DFT results

Crystal & Space group & Case & Method & Remark & Atomic volume [Å^3/atom] & experiment \\
\hline
Ag2 Ga8 Gd3 Zn1 & Immm, no. 71 & - & PBE+U & - & 19 & - \\
Co1 Fe1 In1 Mn1 & F4̄3m, no. 216 & - & PBEsol & - & 13 & - \\
CoAl2B6 & R-3m & - & PBE & not the ground state & 8 & - \\
K2SrNiN6O12 & Fm-3 & - & r²SCAN & - & 13 & volume 13.18 Å³/atom (diffraction) \\
Sc2AlInN4 & Pmm2 & -2.4% biaxial strain in the (001) plane & SevenNet-l3i5 (machine-learned potential) & - & 11 & - \\
Mo1 Se4 W1 & P2₁/m, no. 11 & ε_[100] = -2.4%, uniaxial & PBE+D3(BJ) & - & 20 & - \\
Li2S & P42/mnm & - & PBEsol+D3(BJ) & - & 17 & Li2S (Fm-3m): volume 15.62 Å³/atom (diffraction) \\
fluorite CaF₂ & - & - & PBEsol & - & 13 & volume 13.59 Å³/atom (298 K, diffraction) \\